{"compound": "zircon-type LuVO4", "space_group": "I41/amd", "system": "+0.5% uniaxial strain along [110]", "method": "hybrid DFT (HSE06)", "calculated band gap [eV]": 4.45, "experiment": "unstrained LuVO4 (I41/amd): band gap = 3.87 eV (luminescence excitation spectra)"}
{"compound": "Sn3Ge5Se8", "space_group": "#8", "system": "Cm atomic arrangement with 75% mixed pairs", "method": "sX-LDA", "calculated band gap [eV]": 1.03}